Calculated properties

Within BEEF-vdW, Cs₂SnCl₄I₂ [I4/mmm] is found to have a polycrystalline shear modulus in the Voigt-Reuss-Hill approximation of 4.95 GPa, a Hill-averaged Young's modulus of 12.70 GPa, a C11 of 17.01 GPa, a C12 of 5.73 GPa and a C13 of 7.64 GPa.
aluminium niobate [P2/c] was studied in DFT-PBEsol, where its polycrystalline shear modulus in the Voigt-Reuss-Hill approximation equals 91.97 GPa, its Hill-averaged Young's modulus equals 240.9 GPa, its VRH Poisson's ratio equals 0.310, its polycrystalline P-wave velocity equals 8.102 km s⁻¹ and its S-wave velocity of the polycrystalline material equals 4.254 km s⁻¹.
Within PET-OMat-S (machine-learned potential), PdCoNi₂B₄ [Pm] is found to have a polycrystalline shear modulus in the Voigt-Reuss-Hill approximation of 91.68 GPa, a Hill-averaged Young's modulus of 245.1 GPa, a VRH Poisson's ratio of 0.337, a polycrystalline P-wave velocity of 6.893 km s⁻¹, a S-wave velocity of the polycrystalline material of 3.420 km s⁻¹ and a θ_D from elastic constants of 557.0 K.
Sc2SbTe [Pmmn] (on the lattice of Sc2SbSe) was studied in PET-OMAD-S (machine-learned potential), where its polycrystalline shear modulus in the Voigt-Reuss-Hill approximation equals 45.53 GPa, its Hill-averaged Young's modulus equals 118.8 GPa, its VRH Poisson's ratio equals 0.305, its polycrystalline P-wave velocity equals 5.098 km s⁻¹, its S-wave velocity of the polycrystalline material equals 2.701 km s⁻¹ and its θ_D from elastic constants equals 318.0 K.
LaMnTiGe₂ [I4̄m2] was studied in MACE-MPA-0 (machine-learned potential), where its polycrystalline shear modulus in the Voigt-Reuss-Hill approximation equals 48.37 GPa, its Hill-averaged Young's modulus equals 121.9 GPa, its C11 equals 132.9 GPa, its C12 equals 53.42 GPa, its C13 equals 64.58 GPa and its C33 equals 132.6 GPa.
Within PET-OMat-S (machine-learned potential), Zr₆FeMg₅ [Immm] is found to have a polycrystalline shear modulus in the Voigt-Reuss-Hill approximation of 27.35 GPa, a Hill-averaged Young's modulus of 72.84 GPa, a VRH Poisson's ratio of 0.332, a polycrystalline P-wave velocity of 4.805 km s⁻¹, a S-wave velocity of the polycrystalline material of 2.412 km s⁻¹ and a θ_D from elastic constants of 290.4 K.
Hf₂FeCo₂ [Immm] was studied in SevenNet-l3i5 (machine-learned potential), where its polycrystalline shear modulus in the Voigt-Reuss-Hill approximation equals 30.25 GPa, its Hill-averaged Young's modulus equals 85.76 GPa, its VRH Poisson's ratio equals 0.417, its polycrystalline P-wave velocity equals 4.284 km s⁻¹, its S-wave velocity of the polycrystalline material equals 1.614 km s⁻¹ and its θ_D from elastic constants equals 220.2 K.
Within Stillinger-Weber (force field), Cd₃ZnS₂Te₂ [R3m] is found to have a polycrystalline shear modulus in the Voigt-Reuss-Hill approximation of 27.65 GPa, a Hill-averaged Young's modulus of 70.79 GPa, a C11 of 88.88 GPa, a C12 of 33.75 GPa, a C13 of 34.13 GPa and a C33 of 102.5 GPa.
Pd₅Al [Cmmm] was studied in EAM (force field), where its polycrystalline shear modulus in the Voigt-Reuss-Hill approximation equals 43.82 GPa, its Hill-averaged Young's modulus equals 120.6 GPa, its VRH Poisson's ratio equals 0.376, its polycrystalline P-wave velocity equals 4.627 km s⁻¹, its S-wave velocity of the polycrystalline material equals 2.062 km s⁻¹ and its θ_D from elastic constants equals 280.8 K.
MgBeMn₂Te₄ [R3m] was studied in DFT-PBEsol (remark: not the ground state), where its polycrystalline shear modulus in the Voigt-Reuss-Hill approximation equals 13.26 GPa, its Hill-averaged Young's modulus equals 36.05 GPa, its C11 equals 59.13 GPa, its C12 equals 29.80 GPa, its C13 equals 32.40 GPa and its C33 equals 81.70 GPa.
NiCd₈ [I4/mmm] was studied in MACE-MPA-0 (machine-learned potential), where its polycrystalline shear modulus in the Voigt-Reuss-Hill approximation equals 6.77 GPa, its Hill-averaged Young's modulus equals 19.50 GPa, its C11 equals 59.63 GPa, its C12 equals 56.18 GPa, its C13 equals 46.00 GPa and its C33 equals 73.59 GPa.
LiCdAlTe3 [Cm] was studied in PET-MAD-S 1.6 (machine-learned potential), where its polycrystalline shear modulus in the Voigt-Reuss-Hill approximation equals 13.94 GPa, its Hill-averaged Young's modulus equals 36.32 GPa, its VRH Poisson's ratio equals 0.302, its polycrystalline P-wave velocity equals 3.253 km s⁻¹, its S-wave velocity of the polycrystalline material equals 1.732 km s⁻¹ and its θ_D from elastic constants equals 182.4 K.
Mn₂Cr₃GaS₈ [R3̄m] was studied in DFT-r2SCAN (remark: not the ground state), where its polycrystalline shear modulus in the Voigt-Reuss-Hill approximation equals 37.00 GPa, its Hill-averaged Young's modulus equals 97.57 GPa, its C11 equals 145.6 GPa, its C12 equals 64.71 GPa, its C13 equals 57.64 GPa and its C33 equals 155.1 GPa.
TaZnAl₂ [I4/mmm] was studied in SevenNet-l3i5 (machine-learned potential), where its polycrystalline shear modulus in the Voigt-Reuss-Hill approximation equals 38.01 GPa, its Hill-averaged Young's modulus equals 104.1 GPa, its C11 equals 174.8 GPa, its C12 equals 165.1 GPa, its C13 equals 72.02 GPa and its C33 equals 233.2 GPa.
Ir7In [Fm-3m] was studied in DFT-PBEsol, where its polycrystalline shear modulus in the Voigt-Reuss-Hill approximation equals 179.1 GPa, its Hill-averaged Young's modulus equals 456.4 GPa, its C11 equals 516.9 GPa, its C12 equals 246.8 GPa, its C44 equals 216.3 GPa and its VRH Poisson's ratio equals 0.274.
MgSiN2 [Cm] was studied in DFT-r2SCAN, where its polycrystalline shear modulus in the Voigt-Reuss-Hill approximation equals 105.8 GPa, its Hill-averaged Young's modulus equals 267.0 GPa, its VRH Poisson's ratio equals 0.262, its polycrystalline P-wave velocity equals 10.21 km s⁻¹ and its S-wave velocity of the polycrystalline material equals 5.798 km s⁻¹. As measured, MgSiN2 (Pna21) has a shear modulus of 113 GPa (powder), a Young's modulus of 281 GPa (powder), a Poisson's ratio of 0.246 (powder), a longitudinal speed of sound of 10.33 km/s (polycrystal) and a transverse speed of sound of 5.99 km/s (polycrystal).